- LaLuO3 (space group P2/m), 1/1 SL: DD-r²SCANH+SOC computed energy band gap 5.78 eV [observed: LaLuO3 (Pnma): optical gap = 5.6 eV (at an unstated temperature, on a single crystal)]